Within hybrid DFT (HSE06), Ca2Ga2S5 in Pbca is found to have a computed band gap of 3.67 eV.
Fe5IrSi2 in P-4m2 was studied in DFT (r2SCAN), where its computed band gap equals 0.00 eV.
Sc2SiS in R-3m was studied in hybrid DFT (HSE06), where its computed band gap equals 0.00 eV.
Within DD-RSH-CAM with spin-orbit coupling, SnMgCu₂Se₄ in I4̄ is found to have a computed band gap of 1.25 eV.
Mg3CdS4 in P-43m was studied in HSEsol, where its computed band gap equals 3.73 eV.
Within GW (G₀W₀@r²SCAN), La₂PbBr₂ in P3̄m1 (start: r²SCAN) is found to have a computed band gap of 0.48 eV.
SnRh₂Ba₂ in C2/c was studied in r²SCAN+rVV10, where its computed band gap equals 0.00 eV.
IrSmSb in Pnma was studied in DFT (r2SCAN) (remark: 4f levels left out), where its computed band gap equals 0.00 eV.
Ga₆Ca₂O₁₁ in Pnnm was studied in PBE0, where its computed band gap equals 5.24 eV.
FeMgCa₃NaSi₄O₁₄ in P1 was studied in DFT (r2SCAN), where its computed band gap equals 2.59 eV.
Within DFT (r2SCAN), Pt in Fm3̄m is found to have a computed band gap of 0.00 eV. As measured, it has a band gap of 0 eV (a metal, no gap).
Within hybrid DFT (HSE06), RbNaSnTe5 in I4/mcm is found to have a computed band gap of 0.92 eV.
Within hybrid DFT (HSE06), Cu₃CaS₃ in R3̄ is found to have a computed band gap of 0.00 eV.
Within DFT (r2SCAN), LiBa2OsO6 in Fm-3m is found to have a computed band gap of 0.00 eV.
Within r²SCAN+U, MnLi₅F₈ in Cmmm is found to have a computed band gap of 1.93 eV.
RuAsP in P2/m was studied in G0W0 with spin-orbit coupling, where its computed band gap equals 0.67 eV. Experimentally, RuAsP (phase not stated) has an optical gap of 0.8 eV (298 K, approximate, sintered powder, diffuse reflectance).
Cd₂EuI₆ in P3̄1m was studied in hybrid DFT (HSE06), where its computed band gap equals 2.33 eV.
Within r²SCAN+U, Fe₈O₉ in P1̄ is found to have a computed band gap of 1.34 eV.
SnAg₃Te₃ in P2₁/c was studied in HSEsol, where its computed band gap equals 0.91 eV.
BaIn2F8 in C2/m was studied in DD-r²SCANH with spin-orbit coupling, where its computed band gap equals 8.96 eV.
Within hybrid DFT (HSE06), rutile SnO₂ is found to have a computed band gap of 2.93 eV. Experimentally, it has a band gap of 3.5 eV (n-type electrode).
o'-P₂O₅ in Pnma was studied in DD-r²SCANH, where its computed band gap equals 10.02 eV. Experiment gives P2O5 (amorphous) an optical gap of 8.6 eV (UV absorption edge).
Zn₂GeS₄ in I4̄2m was studied in DD-r²SCANH with spin-orbit coupling, where its computed band gap equals 4.10 eV.
RhSbS in P2₁3 was studied in DD-r²SCANH with spin-orbit coupling, where its computed band gap equals 1.30 eV.
Within DD-RSH-CAM with spin-orbit coupling, BeZnO₂ in I4̄2d is found to have a computed band gap of 6.33 eV.
Within r²SCAN0, CaSrO₂ in P4/mmm is found to have a computed band gap of 6.02 eV.
Ti3SnO8 in P2 was studied in r²SCANh, where its computed band gap equals 3.77 eV.
Within DD-RSH-CAM with spin-orbit coupling, Li2PbMgO4 in I-4m2 is found to have a computed band gap of 3.47 eV.
Ti₂AlO₅ in Cmcm was studied in r²SCANh, where its computed band gap equals 0.95 eV.
Within hybrid DFT (HSE06), NiWO4 in P2/c is found to have a computed band gap of 4.09 eV. In the lab, NiWO4 (P2/c) shows a band gap of 2.97 eV (wolframite).
Within an optimally tuned hybrid with spin-orbit coupling, HgCd2SeS2 in Cmc21 is found to have a computed band gap of 1.71 eV.
alpha-SrSiO₃ was studied in r²SCAN+rVV10, where its computed band gap equals 5.25 eV.